Volume: theory against experiment

C7H8ClN3O4 (Cc)
- expt.: 10.35 Å³/atom (100 K, diffraction)
- calculated, r²SCAN+rVV10: 9.92 Å³/atom

AsSeI (P21/c)
- expt.: 30.09 Å³/atom (diffraction)
- calculated, GGA-PBE: 34.82 Å³/atom
- calculated, r²SCAN: 32.82 Å³/atom
- calculated, HSE: 34.45 Å³/atom
- calculated, r²SCAN-L: 32.77 Å³/atom
- calculated, GGA-PBEsol: 29.88 Å³/atom

LiB(OH)4 (Pbca)
- expt.: 7.80 Å³/atom (diffraction)
- expt.: 7.76 Å³/atom (120 K, diffraction)
- calculated, r²SCAN: 7.61 Å³/atom

C5H10N2S2 (C2/c)
- expt.: 9.10 Å³/atom (120 K, diffraction)
- calculated, rVV10: 8.915 Å³/atom
- calculated, r²SCAN+D4: 8.91 Å³/atom
- calculated, HSE06+D3: 9.111 Å³/atom
- calculated, r²SCAN+D3(BJ): 8.834 Å³/atom

NpO2(IO3) (Pna21)
- expt.: 16.25 Å³/atom (193 K, diffraction)
- calculated, r²SCAN: 16.72 Å³/atom

C6H10FNO4 (P-1)
- expt.: 9.07 Å³/atom (120 K, diffraction)
- calculated, r²SCAN+rVV10: 8.57 Å³/atom

tetragonal Mo2B
- expt.: 12.15 Å³/atom (diffraction)
- calculated, GGA-PBEsol: 11.94 Å³/atom
- calculated, DFT-LDA: 11.69 Å³/atom
- calculated, r²SCAN: 12.14 Å³/atom
- calculated, GGA-PBE: 12.24 Å³/atom
- calculated, HSE: 11.97 Å³/atom

NaAuF4 (I4/mcm)
- expt.: 13.90 Å³/atom (diffraction)
- calculated, r²SCAN+rVV10: 13.32 Å³/atom
- calculated, GGA-PBE: 15.03 Å³/atom
- calculated, PBE0: 14.37 Å³/atom
- calculated, DFT-LDA: 12.64 Å³/atom
- calculated, GGA-PBEsol: 13.93 Å³/atom